Calculations on Y2Pt2Bi (P4/mbm) with r²SCAN yield a volume per atom of 23 Å3/atom.
With r²SCAN, we obtain for RbNb4Cl11 (Pmma) a volume per atom of 24 Å3/atom. As measured, it has a volume of 23.01 Å³/atom (diffraction).
Calculations on Na3Pr(BO3)2 (P21/c) with r²SCAN yield a volume per atom of 12 Å3/atom. Measurements on it find a volume of 12.51 Å³/atom (293 K, diffraction).
With r²SCAN, we obtain for Mg5CuGa4 (P4/mmm) a volume per atom of 18 Å3/atom.
With r²SCAN+U+rVV10, we obtain for KMnTiCl6 (C2/c) a volume per atom of 27 Å3/atom.
With r²SCAN, we obtain for LiBa3SbO6 (R-3c) a volume per atom of 16 Å3/atom.
With r²SCAN, we obtain for Y2Au2Zn15 (R-3m) a volume per atom of 16 Å3/atom.
Calculations on GaZr4Se8 (R-3m) with r²SCAN+rVV10 yield a volume per atom of 26 Å3/atom.
With r²SCAN+rVV10, we obtain for C5H5CoN7O2 (P21/c) a volume per atom of 10 Å3/atom. Experiment gives it a volume of 10.47 Å³/atom (293 K, diffraction).
Calculations on ZnAu2SnTe4 (I-42m) with r²SCAN+rVV10 yield a volume per atom of 31 Å3/atom.
Calculations on Pd6BBi2 (Fm-3m) with r²SCAN yield a volume per atom of 17 Å3/atom.
Calculations on Sc5Si2Se2 (Cmce) with r²SCAN yield a volume per atom of 19 Å3/atom.